Calculated properties

ZrMoN2 [P-6m2, no. 187], Cl-on-N substitution, sublattice concentration 1/18
functional: PBE
lattice constant a: 3.115 Å
lattice constant c: 5.527 Å
mean distance from the doped site to its 7 nearest neighbours: 2.593 Å
change in volume per atom: 5.150 %

Ta6AlSiC4 [P-6m2, no. 187]
functional: r2SCAN
lattice constant a: 3.109 Å
lattice constant c: 18.64 Å

Ni6GeSi [P4/mmm, no. 123], Al-on-Ni substitution (next to 8 Ni and 4 Si), 16.7% Al-doped
functional: PBEsol
lattice constant a: 3.657 Å
lattice constant c: 6.661 Å
mean distance from the doped site to its 12 nearest neighbours: 2.477 Å
change in volume per atom: 4.542 %

NiBr2 [R-3m, no. 166], In-on-Ni substitution, 8.33% In-doped
functional: PBE+D3(BJ)
lattice constant a: 3.669 Å
lattice constant c: 18.17 Å
mean distance from the doped site to its 6 nearest neighbours: 2.684 Å
change in volume per atom: 1.791 %

CaWO4 [I41/a, no. 88]
functional: PBE
lattice constant a: 5.315 Å
lattice constant c: 11.52 Å
density: 5.875 g/cm³
mean distance to the nearest neighbour: 1.919 Å
shortest distance between two atoms: 1.809 Å
measured: a = 5.243, c = 11.376 Å (scheelite, single crystal, single-crystal X-ray diffraction), density = 6.1 g/cm³ (scheelite, specific gravity)

Mg4CdO5 [I4/m, no. 87], Cu-on-Cd substitution, sublattice concentration 1/4
functional: PBE
lattice constant a: 6.906 Å
lattice constant c: 4.326 Å
mean distance from the doped site to its 6 nearest neighbours: 2.188 Å
change in volume per atom: -2.013 %

chalcopyrite LiGaTe2, Al-on-Ga substitution, sublattice concentration 1/10
functional: r2SCAN
lattice constant a: 6.373 Å
lattice constant c: 11.83 Å
mean distance from the doped site to its 4 nearest neighbours: 2.628 Å
change in volume per atom: 0.018 %

Sc3InGaN5 [Cm, no. 8], Y-on-Sc substitution (site 3 of 3), sublattice concentration 1/9
functional: PBEsol
lattice constant a: 10.54 Å
lattice constant b: 3.180 Å
lattice constant c: 7.741 Å
mean distance from the doped site to its 6 nearest neighbours: 2.311 Å
change in volume per atom: 2.074 %

Na2Ag2SeTe [P4mm, no. 99]
functional: r2SCAN
lattice constant a: 4.373 Å
lattice constant c: 7.405 Å

MnCoPb [P63/mmc, no. 194]
functional: PBE
lattice constant a: 4.488 Å
lattice constant c: 5.573 Å
density: 10.97 g/cm³
mean distance to the nearest neighbour: 2.656 Å
shortest distance between two atoms: 2.591 Å

NiCuAl3 [P3m1, no. 156]
functional: PBE
lattice constant a: 4.102 Å
lattice constant c: 14.81 Å

SnSi7 [Pmm2], As substituting for Sn, 1 in 4
functional: PBE
lattice constant a: 3.936 Å
lattice constant b: 7.884 Å
lattice constant c: 5.590 Å
mean distance from the doped site to its 4 nearest neighbours: 2.459 Å
change in volume per atom: -1.759 %

In6PAs5 [Pm, no. 6], Sb-on-As substitution (site 4 of 5), sublattice concentration 1/10
functional: r2SCAN
lattice constant a: 7.489 Å
lattice constant b: 4.323 Å
lattice constant c: 10.58 Å
mean distance from the doped site to its 4 nearest neighbours: 2.768 Å
change in volume per atom: 1.865 %

Nb3Cl8 [P-3m1, no. 164]
functional: PBE+D3(BJ)
lattice constant a: 6.712 Å
lattice constant c: 12.14 Å
measured: a = 6.744, c = 12.268 Å (hexagonal)

Ga6N5P [P3m1], O substituting for N (site 3 of 5), 6.67% O
functional: r2SCAN
lattice constant a: 3.304 Å
lattice constant c: 16.30 Å
mean distance from the doped site to its 4 nearest neighbours: 2.068 Å
change in volume per atom: 1.217 %

Al2SbP [P-4m2, no. 115]
functional: PBE
lattice constant a: 4.140 Å
lattice constant c: 5.877 Å

InBP2 [R3m], Ti substituting for In, 1 in 7
functional: PBEsol
lattice constant a: 3.447 Å
lattice constant c: 19.47 Å
mean distance from the doped site to its 4 nearest neighbours: 2.339 Å
change in volume per atom: -6.554 %

WSiC2 [Pmn21, no. 31]
functional: PBEsol
lattice constant a: 3.082 Å
lattice constant b: 6.630 Å
lattice constant c: 4.487 Å
density: 8.547 g/cm³
mean distance to the nearest neighbour: 1.907 Å
shortest distance between two atoms: 1.874 Å

W2S3Se [P3m1, no. 156], N-on-S substitution (site 3 of 3), sublattice concentration 1/12
functional: PBE+D3(BJ)
lattice constant a: 3.174 Å
lattice constant c: 12.20 Å
mean distance from the doped site to its 3 nearest neighbours: 2.022 Å
change in volume per atom: -1.392 %

CuZnO2 [P3m1, no. 156], Ga-on-Zn substitution, 11.1% Ga-doped
functional: r2SCAN
lattice constant a: 3.201 Å
lattice constant c: 5.252 Å
mean distance from the doped site to its 4 nearest neighbours: 1.865 Å
change in volume per atom: 0.400 %

bcc Fe [Im-3m, no. 229]
functional: PBE
lattice constant a: 2.843 Å
density: 8.073 g/cm³
mean distance to the nearest neighbour: 2.462 Å
shortest distance between two atoms: 2.462 Å
measured: a = 2.866 Å (bcc, polycrystal, 298 K, high-purity vacuum-melted iron), density = 7.86 g/cm³ (pure)

Ga3AlO6 [R3, no. 146]
functional: PBEsol
lattice constant a: 4.944 Å
lattice constant c: 13.34 Å
density: 5.862 g/cm³
mean distance to the nearest neighbour: 1.907 Å
mean distance from Ga to its 6 nearest neighbours: 2.003 Å

Sn4Si4C5Ge3 [Pm, no. 6], P-on-C substitution (next to 3 Si), 10% P-doped
functional: r2SCAN
lattice constant a: 6.488 Å
lattice constant b: 3.593 Å
lattice constant c: 12.15 Å
mean distance from the doped site to its 3 nearest neighbours: 2.354 Å
change in volume per atom: 4.201 %

ZnIn2Se4 [I-4], Hf substituting for In (site 1 of 2), under -1% of biaxial strain in the (001) plane, 25% Hf
functional: PBE
lattice constant a: 5.751 Å
lattice constant c: 12.22 Å
mean distance from the doped site to its 4 nearest neighbours: 2.551 Å
change in volume per atom: 2.831 %

Al2AsSb [Pmm2]
functional: PBEsol
lattice constant a: 4.191 Å
lattice constant b: 12.63 Å
lattice constant c: 5.887 Å
density: 4.008 g/cm³
mean distance to the nearest neighbour: 2.526 Å
mean distance from As to its 4 nearest neighbours: 2.495 Å

Zr3GeO8 [I-42m, no. 121]
functional: PBE
lattice constant a: 5.047 Å
lattice constant c: 10.59 Å
density: 5.842 g/cm³
mean distance to the nearest neighbour: 1.961 Å
mean distance from Zr to its 4 nearest neighbours: 2.105 Å
measured: a = 5.005, c = 10.452 Å (diffraction)

PtNiGeSi [Pmn21, no. 31]
functional: PBEsol
lattice constant a: 3.550 Å
lattice constant b: 5.426 Å
lattice constant c: 5.859 Å
density: 10.43 g/cm³
mean distance to the nearest neighbour: 2.365 Å
shortest distance between two atoms: 2.328 Å

Ba2LaCu3O7 [Pmmm, no. 47], N-on-O substitution (site 2 of 4), 14.3% N-doped
functional: PBEsol
lattice constant a: 3.944 Å
lattice constant b: 3.824 Å
lattice constant c: 11.81 Å
mean distance from the doped site to its 2 nearest neighbours: 1.912 Å
change in volume per atom: 1.224 %

HfNbSi2O8 [I-4m2, no. 119]
functional: PBE
lattice constant a: 6.626 Å
lattice constant c: 5.960 Å

m-HfO2
functional: PBE
lattice constant a: 5.144 Å
lattice constant b: 5.195 Å
lattice constant c: 5.336 Å
measured: a = 5.116, b = 5.172, c = 5.295 Å (on the paper's own axes)

Al2PAs [P-4m2, no. 115], Se-on-As substitution, sublattice concentration 1/8
functional: LDA
lattice constant a: 3.898 Å
lattice constant c: 5.563 Å
mean distance from the doped site to its 4 nearest neighbours: 2.516 Å
change in volume per atom: -0.329 %

Pt2Ni2GeSi [P3m1]
functional: PBEsol
lattice constant a: 3.906 Å
lattice constant c: 6.225 Å
density: 12.28 g/cm³
mean distance to the nearest neighbour: 2.364 Å
shortest distance between two atoms: 2.295 Å